GFN1-xTB (tight binding) run on B3 AlAs, under biaxial strain of -2% in the (001) plane finished: softest optical mode frequency at q = 0 (negative if unstable) = 346.5 cm-1
RPBE run on bcc Fe (space group Im-3m) finished: DOS near EF (about ±0.2 eV) = 0.995 states/eV per atom, mean Fermi speed = 3.753 10⁵ m/s, electron spin polarization in an energy window around EF = 42.32 %, G_VRH = 70.69 GPa, Hill-averaged Young's modulus = 186.0 GPa, elastic modulus C11 = 240.9 GPa [observed: shear modulus 82 GPa (α bcc), Young's modulus 205 GPa (polycrystal, mean of compiled measurements), C11 237 GPa (α, bcc, single crystal, 298 K)]
GGA-PBEsol run on PrNi2B2C (space group I4/mmm), +1.2% biaxial strain in the (110) plane finished: volume per atom = 11.0 Å³/atom
GW (G0W0 from PBE) run on GeSiO4 (space group Cmmm) finished: calculated minimum direct energy gap = 5.545 eV
GGA-PBE run on WNbS2Se2, sheet, -0.75% equibiaxial in-plane strain finished: DOS near EF (about ±0.2 eV) = 0.663 states/eV per atom
vdW-DF-cx run on PbGeSSe (space group R3m) finished: G_VRH = 34.50 GPa, Hill-averaged Young's modulus = 86.25 GPa, elastic modulus C11 = 102.9 GPa, elastic modulus C12 = 26.81 GPa, elastic modulus C13 = 43.36 GPa
r2SCAN+rVV10 run on Al4NPAs2 (space group Cm), under biaxial strain of -3% in the (001) plane finished: calculated energy band gap = 0.30 eV
r²SCAN run on HgFeGe2O6 (space group C222) finished: maximum local spin moment = 3.710 Bohr magnetons
WC run on zinc-blende SiGe (space group F-43m) finished: formation energy per atom = 0.03 eV per atom
r²SCAN run on Ca4GeN4 (space group P21/c) finished: effective mass of electrons = 0.38 m_e
HSE06@PBE run on Al5In3N8 (space group P3m1) finished: calculated energy band gap = 1.49 eV
SevenNet-l3i5 (machine-learned potential) run on RuVSi (space group F-43m) finished: volume per atom = 15.3 Å³/atom